Calculated properties

When K3OBr in Pm-3m is calculated with r²SCAN, the calculated smallest direct gap is 1.354 eV.
When Pd2Mo in Immm, orthorhombic is calculated with GGA-PBEsol, the lowest optical-branch frequency at the BZ center (negative for an imaginary mode) is 142.1 cm⁻¹.
When W2Ta5 in R-3m, rhombohedral is calculated with HSE, the average volume per atom is 17.4 A^3/atom.
When Cu2WTi5 in I4/mmm, tetragonal is calculated with r²SCAN, the calculated E_g is 0.00 eV.
When MgIn2GeN4 in I-42m is calculated with HSE12, the conduction-band effective mass is 0.18 mₑ.
We ran DFT-LDA on SnHfO4 in C2/m, monoclinic and found that its calculated E_g is 2.76 eV.
When ordered Hg0.5Cd0.5Se0.75Te0.25 in Pm, monoclinic (+1.5% biaxial strain parallel to (100), zero out-of-plane strain) is calculated with GGA-PBEsol, the calculated E_g is 0.00 eV.
Measurements on Zn2SiO4 (β) find a refractive index of 1.7 (at 589 nm, mean index). We ran GGA-PBEsol on Zn2SiO4 in I-42m, tetragonal and found that its lowest optical-branch frequency at the BZ center (negative for an imaginary mode) is 139.5 cm⁻¹, its relative permittivity ε_r (electronic contribution, averaged over directions) is 3.258, its isotropic average of the lattice thermal conductivity tensor at 300 K is 18.62 W/(m K), its phonon thermal conductivity perpendicular to the c-axis at 300 K is 16.25 W/(m K), its mean phonon thermal conductivity κ_ph at 300 K, excluding phonon-isotope scattering is 19.46 W/(m K) and its n_∞ (orientational average) is 1.805.
When ordered Ba0.5Sr0.5Zn2 in Immm, orthorhombic is calculated with r²SCAN, the crystal density is 5.060 g/cm3, the avg. NN distance r_NN is 2.879 Å, the lattice parameter a is 4.563 Å, the cell length b is 7.863 Å, the cell length c is 8.899 Å and the Zn-site bond length averaged over the 3 nearest neighbours is 2.629 Å.
We ran MS0 on BiZn2Ba2SbF2 in P4mm, tetragonal and found that its average volume per atom is 24.6 A^3/atom.
When Pb3Se4 in C2/m, monoclinic is calculated with HSE, the average volume per atom is 30.3 A^3/atom.
When Bi2Ca3Se6 in R-3m, rhombohedral is calculated with r2SCAN+rVV10, the hole effective mass (harmonic mean over directions) is 0.602 mₑ.
We ran GGA-PBEsol on MoNbSi2 in Imm2, orthorhombic and found that its DOS within ~0.2 eV of E_F is 0.591 states/eV per atom, its average electron speed at the Fermi level is 3.252 10⁵ m/s, its VRH shear modulus G is 74.14 GPa, its Young's modulus E in the Hill approximation is 196.3 GPa, its direction-averaged Drude plasma frequency is 3.603 eV and its ρ_0λ averaged over transport directions is 15.17 10⁻¹⁶ Ω m².
We ran r²SCAN on In3RuFe2 in P4/mmm, tetragonal (remark: doubtful) and found that its E_f is 0.22 eV atom⁻¹.
We ran HISS on ordered SrCd2Al0.5In0.5Si in C2, monoclinic (under 0.5 GPa) and found that its calculated E_g is 0.00 eV.
We ran HLE17 on ordered Al0.5In0.5O in I4mm, tetragonal (remark: doubtful) and found that its hole effective mass (harmonic mean over directions) is 0.849 mₑ.
We ran r²SCAN on GaZn2CuTe4 in I-42m, tetragonal ((100) plane strained biaxially by +1.6%) (remark: without LO-TO splitting) and found that its highest-frequency Γ mode without LO–TO splitting is 197 cm⁻¹.
When AlCuMg2Se4 in I-42m, tetragonal (+3% biaxial strain parallel to (100), zero out-of-plane strain) is calculated with GGA-PBEsol, the calculated smallest direct gap is 1.109 eV.
We ran HSE on PtWZr6 in I4/mmm, tetragonal (under 4.5 GPa) and found that its DOS within ~0.2 eV of E_F is 0.735 states/eV per atom.
We ran r²SCAN on BiMg4Sr2Sb3 in Amm2, orthorhombic (remark: doubtful: the cell and its end members may not have kept one structure) and found that its alloy formation enthalpy from the I4/mmm parent compounds SrMg2Bi2 and SrMg2Sb2 is 0.967 meV/atom.
We ran r2SCAN+rVV10 on Ga2Ir3RuCa4Si2 in Fmm2, orthorhombic and found that its DOS within ~0.4 eV of E_F is 0.363 states/eV per atom.
When In3P2Sb in Cm, monoclinic is calculated with r2SCAN+SOC, the E_f is -0.28 eV atom⁻¹.
When Al2BAs2Sb in Imm2, orthorhombic is calculated with r2SCAN-L, the calculated E_g is 1.04 eV.
When ordered In0.5Ga0.5AlO3 in R-3, rhombohedral is calculated with DFT-LDA, the conduction-band effective mass is 0.32 mₑ.
When Ca4Co4BCSi2 in C2/m is calculated with DFT-LDA (remark: doubtful: it includes the strain energy of another functional's geometry), the E_f is -0.35 eV atom⁻¹.
When unstrained CuSr2O3 (Immm) is measured, the volume is 14.54 Å³/atom (diffraction). When CuSr2O3 in Immm, orthorhombic (+1% axial strain in the [001] direction) is calculated with HISS, the average volume per atom is 14.4 A^3/atom.
When Al2CaSe4 in Cccm, orthorhombic is calculated with GGA-PBEsol, the lowest optical-branch frequency at the BZ center (negative for an imaginary mode) is 46.91 cm⁻¹.
We ran r²SCAN on Hg4SiGe3Te4 in P3m1 (-2.25% biaxial strain in the (0001) plane) (remark: without LO-TO splitting) and found that its highest-frequency Γ mode without LO–TO splitting is 233 cm⁻¹.
When ordered Na1.5Li0.5BeS2 in Cm, monoclinic is calculated with optB88-vdW (remark: doubtful), the hole effective mass (harmonic mean over directions) is 2.156 mₑ.
We ran r²SCAN on RbHI2 in I4/mcm (remark: doubtful) and found that its hole effective mass (harmonic mean over directions) is 0.885 mₑ.
We ran rigid-ion Morse (force field) on Sc2Sr3O6 in I4/mmm, tetragonal (+2.4% biaxial strain parallel to (001), zero out-of-plane strain) and found that its strain energy is 15.98 meV/atom and its mean biaxial stress (tension positive) is 6.421 GPa.
We ran r²SCAN on V7Cr in I4/mmm and found that its average volume per atom is 13.0 A^3/atom.